With HSEsol, we obtain for orthorhombic CaMg2Te3 (space group Immm, No. 71) a computed electronic band gap of 1.63 eV.
With DFT (r2SCAN), we obtain for orthorhombic Mg3Sc6HfTi2 (space group Cmmm, No. 65) a mass density of 3.788 g/cm3, a mean distance to the closest neighbouring atom of 3.095 Å, an a-axis length of 4.537 Å, a unit-cell parameter b of 13.65 Å, a c-axis length of 8.730 Å and an average distance from Hf to its 12 nearest neighbors of 3.123 Å.
Calculations on monoclinic Ag2Sb2O7 (space group C2/m, No. 12) with DFT (PBEsol) yield a softest optical mode frequency at q = 0 (negative if unstable) of 65.88 cm^-1.
Calculations on ZnIn2Se4 (space group P-42m) with DFT (PBEsol) (remark: doubtful) yield a mean high-frequency relative permittivity of 8.298 and a long-wavelength index of refraction (isotropic average) of 2.881. In experiments on ZnIn2Se4 (I-4), the electronic permittivity is 6.84 (film, nanostructure, transmittance and reflectance).
Calculations on tetragonal Zn2SSe (space group P-4m2, No. 115) ((001)-plane biaxial strain: +0.8%) with optB88-vdW yield a strain-induced change in total energy of 0.650 meV atom⁻¹ and a mean in-plane stress σ∥ (positive = tensile) of 0.592 GPa.
With DFT (r2SCAN), we obtain for hexagonal CaSn3O4 (space group P-62c, No. 190) a mean atomic volume of 17.2 Å3/atom.
With DFT (r2SCAN), we obtain for Ti6CdCu2 (space group Fmmm) a computed electronic band gap of 0.00 eV.
With DFT (PBEsol), we obtain for rhombohedral K2CdGeCl6 (space group R3, No. 146) a mean atomic volume of 26.8 Å3/atom.
With WC+SOC, we obtain for Cu3Al (space group P4/mmm) an average DOS within approximately ±0.4 eV of the Fermi level of 0.297 states/eV per atom.
Calculations on tetragonal Fe2Co3Pd (space group P4mm, No. 99) with DFT (r2SCAN) yield a net magnetic moment μ of 2.01 Bohr magnetons per atom.
With DFT (r2SCAN), we obtain for orthorhombic Ca4MgS5 (space group Immm, No. 71) a harmonic average of the effective mass of holes over crystal directions of 0.536 m_0.
With DFT (PBEsol), we obtain for NbVB4 (space group Pmma) (2 + 2 superlattice) a θD from the mean sound velocity of 988.1 K.
Calculations on orthorhombic GaAlPBi (space group Pmm2, No. 25) (lattice parameters set to GaAlPSb values) with DFT (r2SCAN) yield a mean distance to the closest neighbouring atom of 2.459 Å and a ⟨dNN⟩ (Bi site, 4-fold coordination) of 2.637 Å.
With B1WC, we obtain for orthorhombic BeZnSe2 (space group Pna2_1, No. 33) a computed electronic band gap of 3.55 eV.
With PET-OMat-S (machine-learned potential), we obtain for CaHfNi2 (space group P4/mmm) a B0 of 72 GPa.
Calculations on cubic SrCaSc4O8 (space group F-43m, No. 216) with WC yield a computed electronic band gap of 3.63 eV.